YSO (Cmce) by r2SCAN+D3(BJ) → directional harmonic mean hole mass ⟨1/mh*⟩⁻¹ 0.602 mₑ
titanium digermanide (P6222) by DFT (r2SCAN) → unit-cell edge length a 4.913 angstrom, lattice parameter c 6.793 angstrom, ρ 6.775 g/cc, average distance from each atom to its closest neighbor 2.670 angstrom [observed: TiGe2 (TiSi2 type, Fddd): density = 6.69 g/cm³ (X-ray)]
cubic perovskite SrFeO3 (Pm-3m) by DFT (r2SCAN) (remark: without LO-TO splitting) → top zone-centre optical mode 536 1/cm [observed: highest zone-centre phonon = 559 cm⁻¹ (cubic perovskite, 300 K, far-infrared ellipsometry)]
ZrNb (P4/nmm) by DFT (r2SCAN) → resistivity ρ at 300 K 47 micro-ohm cm [observed: Nb0.5Zr0.5 (alloy, Im-3m): resistivity = 63 μΩ cm (polycrystal, 273 K, alloy wire)]
Ti3NbC2N2 (Cmmm) by DFT (r2SCAN) → average DOS within approximately ±0.2 eV of the Fermi level 0.355 states/eV per atom
HfPt2SSe5 (P3m1) by r2SCAN+D3(BJ) (remark: without LO-TO splitting) → top zone-centre optical mode 318 1/cm
Ag2ZnSnS4 (I-42m), +0.5% biaxial strain in the (110) plane by hybrid DFT (HSE06) → calculated band-gap energy 1.4 eV
Hg2SnPbAs4 (I-42m) by DFT (LDA) → average volume per atom 28 Å^3/atom